Task: estimate the r2SCAN result for a (110)-oriented surface of cubic ScAuAgGa (F-43m) (4.6 Å film).
Answer: computed VBM–CBM gap 0.00 eV

Task: estimate the PET-OMat-S (machine-learned potential) result for barium at the potassium position in monoclinic KTaO3 (C2/c) (1 in 8).
Answer: ΔE_sub -1.67 eV

Task: estimate the optB86b-vdW result for a (101)-oriented surface of tetragonal NbCu2 (I4/mmm) (10.5 Å film).
Answer: N(E) within ~0.2 eV of E_F 0.666 states/eV per atom

Q: What does r2SCAN give for a neutral vacant magnesium site in rhombohedral Mg2Pt3Si (R-3m) (24-atom cell, from the pure elements)?
A: The formation enthalpy is 1.81 eV.

Task: estimate the HSE06 result for Nb3CN2 (R32).
Answer: N(E) within ~0.4 eV of E_F 0.295 states/eV per atom

Task: estimate the r2SCAN result for niobium at the titanium position (6-fold site) in cubic Ti2Co (Fd-3m) (1 in 16).
Answer: ΔE_sub 0.50 eV

Task: estimate the HSE06 result for lanthanum at the tungsten position in monoclinic MgWO4 (1 in 8).
Answer: computed largest energy gap near the Fermi level 2.070 eV, computed highest occupied to lowest unoccupied eigenvalue gap 1.663 eV, total magnetization of the cell 3 μ_B and highest spin moment of any atom 0.787 μ_B
Experimentally, undoped MgWO4 (wolframite, monoclinic, P2/c) has a band gap of 4.06 eV.

Q: What does HSE12s give for Ru substituting for Ag in Ag2CO3 (P21/m) (1 in 12)?
A: The computed highest occupied to lowest unoccupied eigenvalue gap is 1.079 eV and the total magnetization of the cell is 3 μ_B.

Task: estimate the r2SCAN result for orthorhombic Pb2Sn2SeS3 (Cmmm).
Answer: unit cell dimension a 8.401 Å, unit-cell parameter b 11.91 Å, lattice constant c 4.204 Å, crystal density 6.529 g/cm³, average nearest-neighbour interatomic distance 2.954 Å and mean separation ⟨d⟩ between sulfur and its 6 closest neighbors 2.961 Å

Q: What does EAM (force field) give for trigonal Co2NiAl3 (P3m1)?
A: The minimum optical phonon frequency ω_min at the Γ point (imaginary modes negative) is 101.3 cm⁻¹.

Task: estimate the BLYP result for a (10-10) film of Mn2Ge (about 14 Å thick).
Answer: magnetization M 1.54 μ_B/atom

Q: What does HISS give for rhodium at the silicon position in Mn5Si3-type Nb5Si3 (1 in 12)?
A: The N(E) within ~0.4 eV of E_F is 0.440 states/eV per atom.

Q: What does HSE06 give for hafnium at the yttrium position (10-fold site) in rhombohedral Y3Pd2 (R-3) (1 in 18)?
A: The N(E) within ~0.4 eV of E_F is 0.798 states/eV per atom.

Task: estimate the PET-OMat-S (machine-learned potential) result for gadolinium at the yttrium position (6-fold site) in hexagonal Y3InN2 (P63/mmc) (1 in 18).
Answer: ΔE_sub 0.24 eV

Task: estimate the PBEsol result for a (101)-oriented film of NbIr (about 9 Å thick, with Mn for the outermost Nb).
Answer: magnetization M 0.81 μ_B/atom

Q: What does r2SCAN give for a neutral vacant nitrogen site (site 1 of 2) in monoclinic Zr3W3N4 (C2) (30-atom cell, from the pure elements)?
A: The formation enthalpy is 2.33 eV.